DFT results

CuCrS2 (copper chromium disulfide) (R-3m, no. 166) by PBEsol → maximum local spin moment 2.810 Bohr magnetons; vs experimental value: CuCrS2 (R3m): ordered moment = 2.37 μB (for Cr, by neutron diffraction)
RbMnOF3 (Pbam, no. 55) by r²SCAN → maximum local spin moment 3.320 Bohr magnetons
LiCrMo2O8 (P-1, no. 2) by r²SCAN → maximum local spin moment 2.830 Bohr magnetons; vs experimental value: ordered moment = 2.3 μB (for Cr, low-temperature neutron diffraction)
Cu2NiSe3 (P-6m2, no. 187), at 1.5 GPa by HSE06 → maximum local spin moment 1.381 Bohr magnetons
Mn2AsBr (P3m1), at 2 GPa by HSE06 → maximum local spin moment 4.059 Bohr magnetons
CaNiMn3O8 (R-3m) by r²SCAN → maximum local spin moment 2.960 Bohr magnetons
MnGa2O4 (manganese gallate) (Fd-3m, no. 227) by PBE → maximum local spin moment 3.910 Bohr magnetons; vs experimental value: ordered moment = 3.6 μB (cubic, for Mn, 4.2 K)
LiSrTiH6 (F-43m, no. 216), -1% uniaxial strain along [111] by HSE06 (remark: doubtful: the cells may be in different spin or electronic states, so their differences needn't come from the stated change) → maximum local spin moment 0.852 Bohr magnetons
SrCaFeBiO6 (F-43m), on the lattice of BaCaFeBiO6 by PBE → maximum local spin moment 2.487 Bohr magnetons
CaNi4O8 (R-3m, no. 166) by LDA → maximum local spin moment 1.297 Bohr magnetons
Sr2LaRuO6 (R-3) by LDA → maximum local spin moment 1.509 Bohr magnetons
MnZnS2 (Cm, no. 8), +0.75% biaxial strain in the (010) plane by PBEsol → maximum local spin moment 4.003 Bohr magnetons, strain energy per atom 0.682 meV per atom, mean in-plane stress (negative in compression) 0.864 GPa
Sr2LaMn3O7 (Pmmm, no. 47) by r²SCAN → maximum local spin moment 4.120 Bohr magnetons
Ni2SiO4 (nickel orthosilicate) (Fd-3m, no. 227), +2.4% biaxial strain in the (111) plane by PBEsol → maximum local spin moment 1.559 Bohr magnetons, mean in-plane stress (negative in compression) 7.716 GPa; vs experimental value: Ni2SiO4 (Pnma): ordered moment = 2.08 μB (for Ni, the larger of two sites' moments, at 2 K, by neutron diffraction, on a powder)
colquiriite-type LiCaVF6 (P-31c) by PBE+U → maximum local spin moment 1.890 Bohr magnetons
Li2Ni3NbO8 (P63mc, no. 186) by PBE+U → maximum local spin moment 1.400 Bohr magnetons